We ran PET-OMAD-S (machine-learned potential) on orthorhombic HgZnS₂ (mercury zinc sulfide) [Pna2₁] and found that its average volume per atom is 22.0 Å3/atom.

When tetragonal Mg₂CuInS₄ (magnesium copper indium sulfide) [I4̄2m] is calculated with PET-OMat-S (machine-learned potential), the average volume per atom is 22.4 Å3/atom.

When monoclinic Mn₄Pd₈MgInBi₂ [C2/m] is calculated with GGA-PBEsol, the average volume per atom is 16.3 Å3/atom.

When tetragonal TaWN (tantalum tungsten nitride) [P4/nmm] is calculated with SevenNet-0 (machine-learned potential), the average volume per atom is 12.6 Å3/atom.

When rhombohedral BaReF₆ (barium rhenium fluoride) [R3̄m] is calculated with SevenNet-0 (machine-learned potential), the average volume per atom is 15.5 Å3/atom.

When tetragonal CsKS (cesium potassium sulfide) [P4/nmm] is calculated with GGA-PBEsol, the average volume per atom is 34.6 Å3/atom.

We ran GGA-PBEsol on monoclinic BaSrIr₂Rh₄In₈ [P2/m] and found that its average volume per atom is 21.5 Å3/atom.

When LaTe (Fm-3m) is measured, the volume is 33.22 Å³/atom (diffraction). When rock salt LaTe [Fm3̄m] is calculated with HSE, the average volume per atom is 33.6 Å3/atom.

When orthorhombic Ir₁₂NiRu₃ intermetallic [Immm] is calculated with r²SCAN, the average volume per atom is 14.0 Å3/atom.

When orthorhombic Cr₂Co₃Ir₃ intermetallic [Fmmm] is calculated with GGA-PBEsol (remark: doubtful), the average volume per atom is 12.0 Å3/atom.

We ran r²SCAN on monoclinic AgBS₂ [C2/c] and found that its average volume per atom is 19.8 Å3/atom.

We ran r²SCAN on GaAl3P2Sb2 [Cm] and found that its average volume per atom is 24.5 Å3/atom.